formula	symmetry	case	functional	remark	result	expt.
InGaS3	R32	-	PBEsol	-	orientationally averaged effective hole mass (harmonic average) 0.623 m₀	-
magnesium mercury fluoride MgHgF₃	Pm-3m	-	AM05+U	-	density of states N(E) averaged over approximately EF ± 0.2 eV 0.426 states/eV per atom	-
titanium molybdenum nitride Ti₃Mo₅N₈	Pmm2	-1.5% [001] uniaxial strain	revPBE	-	calculated band-gap energy 0.00 eV	-
cesium palladium iodide Cs₂PdI₆	I4/mmm	-	HSE06@PBE	-	calculated band-gap energy 0.84 eV	-
alpha-PbF2	Pnma	+1% biaxial strain in the (010) plane	HSE06@PBE	-	calculated smallest direct gap 5.788 eV	unstrained PbF2 (cubic, Fm-3m): band gap 5.0 eV
MnCl2	C2/m	-	optB88-vdW	-	V/N 22.5 Å^3/atom	-
gallium aluminum phosphide GaAlP₂	P3m1	-	PBEsol	-	lattice constant a 3.844 Å; lattice parameter c 6.328 Å; density ρ 3.253 g cm⁻³; mean nearest-neighbour distance 2.358 Å; minimum first-shell distance around P 2.357 Å; longest P bond length in the first coordination shell 2.374 Å	-
Br3 Cl3 Cs2 Sn2	P4mm	+1.6% biaxial strain parallel to (110), zero out-of-plane strain	LDA	-	average electron effective mass 0.34 m₀	-
rutile GeO2	P42/mnm	+0.8% uniaxial strain along [100]	PBEsol	without LO-TO splitting	highest-frequency Γ mode without LO–TO splitting 824 cm-1	unstrained GeO2 (rutile-type, P42/mnm): highest zone-centre phonon 873 cm⁻¹ (300 K, micro-Raman spectroscopy)
Br3 Cl3 K2 Re1	R3m	sheared by +4.5% between the [0001] and [1-100] axes	MACE-MPA-0 (machine-learned potential)	-	energy relative to the unstrained structure -1.647 meV/atom; τ 0.310 GPa	-
BAs (boron arsenide)	P6₃/mmc	+1% biaxial strain parallel to (0001), zero out-of-plane strain	GFN1-xTB (tight binding)	-	softest optical mode frequency at q = 0 (negative if unstable) -188.0 cm-1	-
S2 Se2 Sn1 V1	P3m1	biaxially strained by +2% in the (0001) plane	PBE+D3(BJ)	-	density of states N(E) averaged over approximately EF ± 0.2 eV 0.481 states/eV per atom; spin polarization near the Fermi level 80.07 %; maximum local spin moment 1.262 μB; energy relative to the unstrained structure 6.876 meV/atom; half-trace of the in-plane stress tensor (compression negative) 2.342 GPa	-
Sc2GaAlO6	R3	+1.5% shear strain between [0001] and [1-100]	PBE	doubtful	average electron effective mass 2.33 m₀	-
Cu1 H2 In1 O2	C2	-	PBEsol	doubtful	unit cell dimension b 5.734 Å	-
vanadium nickel phosphide VNiP	F-43m	-	SevenNet-l3i5 (machine-learned potential)	-	softest optical mode frequency at q = 0 (negative if unstable) 206.5 cm-1	-
TaNbMoP3	P3m1	+2% biaxial strain in the (0001) plane	PBEsol	-	strain component in the direction normal to (0001) -1.506 %	-